Simulation summary

Crystal & Space group & Case & expt. & Method & Remark & Result \\
\hline
Mg2SrY & P4/mmm & - & - & DFT-PBEsol & - & lattice parameter along the a axis 3.942 angstrom; c 7.854 angstrom; mass density 3.064 g/cm³; mean NN distance 3.342 angstrom \\
ilmenite-type AsLiO3 & - & - & a = 4.808, c = 14.21 Å (diffraction); AsLiO3 (C2/c): density = 3.66 g/cm³ (single crystal, pycnometry) & DFT (r2SCAN) & - & lattice parameter along the a axis 4.816 angstrom; c 14.12 angstrom; mass density 4.561 g/cm³; mean NN distance 1.858 angstrom \\
NiSi2Ti2 & P4/mbm & - & - & DFT (r2SCAN) & - & lattice parameter along the a axis 5.964 angstrom; c 3.861 angstrom; mass density 5.093 g/cm³; mean NN distance 2.398 angstrom \\
CaIn2O6Sn & R3 & - & - & hybrid DFT (HSE06) & - & lattice parameter along the a axis 5.519 angstrom; c 14.74 angstrom; mass density 6.205 g/cm³; mean NN distance 2.106 angstrom; minimum first-shell distance around Ca 2.259 angstrom; d_max from Ca to its first coordination shell 2.447 angstrom \\
NbSe7TeW3 & P3m1 & - & - & r2SCAN+D3(BJ) & - & lattice parameter along the a axis 3.366 angstrom; c 26.17 angstrom; mass density 8.568 g/cm³; mean NN distance 2.562 angstrom \\
ordered CdS0.5Se0.5 & R3m & under biaxial strain of +3% in the (0001) plane & - & DFT (r2SCAN) & - & lattice parameter along the a axis 4.375 angstrom; c 20.30 angstrom; mass density 4.973 g/cm³; mean NN distance 2.600 angstrom; minimum first-shell distance around S 2.557 angstrom; d_max from S to its first coordination shell 2.618 angstrom \\
CsIrS2 & P63/mmc & - & - & DFT (r2SCAN) & - & lattice parameter along the a axis 3.761 angstrom; c 14.60 angstrom; mass density 7.228 g/cm³; mean NN distance 2.661 angstrom \\
SnTaV & Imma & - & - & DFT (r2SCAN) & - & lattice parameter along the a axis 5.101 angstrom; lattice parameter b 5.646 angstrom; c 7.259 angstrom; mass density 11.14 g/cm³; mean NN distance 2.707 angstrom; Sn–neighbour distance averaged over the 12 closest atoms 2.880 angstrom \\
AlB3P2Sb2 & Cmm2 & P = 3 GPa & - & DFT (r2SCAN) & - & lattice parameter along the a axis 7.094 angstrom; lattice parameter b 7.265 angstrom; c 5.147 angstrom; mass density 4.568 g/cm³; mean NN distance 2.130 angstrom; minimum first-shell distance around P 2.032 angstrom \\
L12 ZrPt3 & Pm-3m & - & a = 3.99 Å & DFT (r2SCAN) & - & lattice parameter along the a axis 4.022 angstrom; mass density 17.27 g/cm³; mean NN distance 2.844 angstrom; minimum first-shell distance around Pt 2.844 angstrom; d_max from Pt to its first coordination shell 2.844 angstrom \\
O4SiZn2 & I-42m & P = 6 GPa & O4SiZn2 (willemite, R-3) at ambient pressure: density = 4 g/cm³ (specific gravity of mineral) & DFT (r2SCAN) & - & lattice parameter along the a axis 4.662 angstrom; c 7.564 angstrom; mass density 4.501 g/cm³; mean NN distance 1.715 angstrom; minimum first-shell distance around Si 1.623 angstrom; d_max from Si to its first coordination shell 1.623 angstrom \\
ordered W0.5Mo0.5Si2 & P4/mmm & - & - & DFT (r2SCAN) & - & lattice parameter along the a axis 3.206 angstrom; c 7.811 angstrom; mass density 8.108 g/cm³; mean NN distance 2.588 angstrom \\
SnGe & P-6m2 & -1% uniaxial strain along [0001] & - & DFT (r2SCAN) & - & lattice parameter along the a axis 4.322 angstrom; c 7.066 angstrom; mass density 5.560 g/cm³; mean NN distance 2.558 angstrom; minimum first-shell distance around Sn 2.647 angstrom; d_max from Sn to its first coordination shell 2.829 angstrom \\
BrH4ILiNaO2 & Pm & - & - & DFT (r2SCAN) & - & lattice parameter along the a axis 5.463 angstrom; lattice parameter b 4.343 angstrom; c 6.673 angstrom; mass density 2.861 g/cm³; mean NN distance 1.528 angstrom; β angle of the conventional unit cell 90.24 deg \\
Cu2NiP4PtSr4 & Imm2 & under biaxial strain of -1% in the (001) plane & - & DFT (r2SCAN) & - & lattice parameter along the a axis 3.994 angstrom; lattice parameter b 17.51 angstrom; c 7.035 angstrom; mass density 5.774 g/cm³; mean NN distance 2.583 angstrom; minimum first-shell distance around P 2.218 angstrom \\
KNa2Se4V & I-42m & - & - & DFT (r2SCAN) & - & lattice parameter along the a axis 7.460 angstrom; c 8.455 angstrom; mass density 3.189 g/cm³; mean NN distance 2.581 angstrom; Na–neighbour distance averaged over the 4 closest atoms 2.866 angstrom \\
chalcopyrite AgInS2 & I-42d & - & a = 5.828, c = 11.19 Å (chalcopyrite, 298 K, low-temperature form), density = 5 g/cm³ (chalcopyrite, low-temperature form) & hybrid DFT (HSE06) & - & lattice parameter along the a axis 5.915 angstrom; c 11.35 angstrom; mass density 4.797 g/cm³; mean NN distance 2.502 angstrom; minimum first-shell distance around S 2.476 angstrom; d_max from S to its first coordination shell 2.581 angstrom \\
solid hydrogen peroxide (HO) & P41212 & +0.8% biaxial strain in the (110) plane & unstrained HO (P41212): a = 4.004, c = 7.832 Å (single crystal, 110 K, neutron diffraction); unstrained HO (solid, P41212): density = 1.71 g/cm³ & HSE06+D3 & - & lattice parameter along the a axis 4.035 angstrom; c 7.684 angstrom; mass density 1.806 g/cm³; mean NN distance 0.992 angstrom; minimum first-shell distance around H 0.992 angstrom; d_max from H to its first coordination shell 0.992 angstrom \\
Au2CaMg & P4/mmm & - & - & DFT (r2SCAN) & - & lattice parameter along the a axis 3.470 angstrom; c 6.827 angstrom; mass density 9.261 g/cm³; mean NN distance 2.929 angstrom; minimum first-shell distance around Au 2.864 angstrom; d_max from Au to its first coordination shell 3.470 angstrom \\
ordered Mg0.5Zn0.5Se & R-3m & - & - & DFT-PBEsol & - & lattice parameter along the a axis 3.795 angstrom; c 18.59 angstrom; mass density 5.321 g/cm³; mean NN distance 2.665 angstrom; minimum first-shell distance around Mg 2.721 angstrom; d_max from Mg to its first coordination shell 2.721 angstrom \\
Al2In2N3P & Pmm2 & - & - & DFT (r2SCAN) & - & lattice parameter along the a axis 3.425 angstrom; lattice parameter b 3.535 angstrom; c 9.850 angstrom; mass density 4.965 g/cm³; mean NN distance 2.050 angstrom \\
La3Y3Bi3Te2Se & Cm & at 4 GPa & - & DFT (r2SCAN) & - & lattice parameter along the a axis 7.654 angstrom; lattice parameter b 13.20 angstrom; c 7.598 angstrom; mass density 7.549 g/cm³; mean NN distance 3.025 angstrom; minimum first-shell distance around Te 3.067 angstrom \\
S2Sn & Pna2_1 & - & S2Sn (hexagonal, P-3m1): density = 4.51 g/cm³ & DFT (r2SCAN) & - & lattice parameter along the a axis 6.483 angstrom; lattice parameter b 8.341 angstrom; c 6.328 angstrom; mass density 3.549 g/cm³; mean NN distance 2.405 angstrom; Sn–neighbour distance averaged over the 4 closest atoms 2.411 angstrom \\
GeO4Zr & I4_1/a & under biaxial strain of +0.75% in the (001) plane & unstrained GeO4Zr (scheelite type, I41/a): a = 4.87, c = 10.57 Å & hybrid DFT (HSE06) & - & lattice parameter along the a axis 4.898 angstrom; c 10.49 angstrom; mass density 6.015 g/cm³; mean NN distance 1.837 angstrom; minimum first-shell distance around O 1.773 angstrom; d_max from O to its first coordination shell 1.773 angstrom \\
Cd2SeTe & R3m & -2% uniaxial strain along [0001] & - & DFT (r2SCAN) & - & lattice parameter along the a axis 4.517 angstrom; c 21.56 angstrom; mass density 5.641 g/cm³; mean NN distance 2.696 angstrom; minimum first-shell distance around Se 2.643 angstrom; d_max from Se to its first coordination shell 2.707 angstrom \\
ordered Ta5Mo0.5W0.5 & C2/m & under biaxial strain of +1.5% in the (001) plane & - & DFT (r2SCAN) & - & lattice parameter along the a axis 5.795 angstrom; lattice parameter b 9.362 angstrom; c 8.392 angstrom; mass density 16.23 g/cm³; mean NN distance 2.774 angstrom; minimum first-shell distance around Mo 2.747 angstrom \\
SSc2Se2 & Immm & P = 1 GPa & - & DFT (r2SCAN) & - & lattice parameter along the a axis 3.721 angstrom; lattice parameter b 5.382 angstrom; c 11.41 angstrom; mass density 4.067 g/cm³; mean NN distance 2.623 angstrom; minimum first-shell distance around Sc 2.590 angstrom \\
rutile HfO2 & P4_2/mnm & - & HfO2 (tetragonal, P42/nmc): density = 10.1 g/cm³ & DFT (r2SCAN) & doubtful & lattice parameter along the a axis 4.838 angstrom; mass density 9.274 g/cm³ \\
InGa3AlAs2Sb3 & Cm & at 4.5 GPa & - & hybrid DFT (HSE06) & - & lattice parameter along the a axis 13.78 angstrom; lattice parameter b 4.170 angstrom; c 10.26 angstrom; mass density 5.598 g/cm³; mean NN distance 2.509 angstrom; minimum first-shell distance around In 2.717 angstrom \\
ZrPd2O6 & P-31m & -1% uniaxial strain along [1-100] & - & DFT (r2SCAN) & - & lattice parameter along the a axis 5.057 angstrom; c 4.556 angstrom; mass density 6.545 g/cm³; mean NN distance 1.999 angstrom; minimum first-shell distance around Pd 1.985 angstrom; d_max from Pd to its first coordination shell 1.988 angstrom \\
Al3Ga2InSb6 & P3m1 & P = 4 GPa & - & hybrid DFT (HSE06) & - & lattice parameter along the a axis 4.302 angstrom; c 21.13 angstrom; mass density 5.225 g/cm³; mean NN distance 2.621 angstrom; minimum first-shell distance around Al 2.604 angstrom; d_max from Al to its first coordination shell 2.626 angstrom \\
GaGeInTe3 & P3m1 & - & - & DFT (r2SCAN) & - & lattice parameter along the a axis 4.290 angstrom; c 10.41 angstrom; mass density 6.404 g/cm³; mean NN distance 2.988 angstrom \\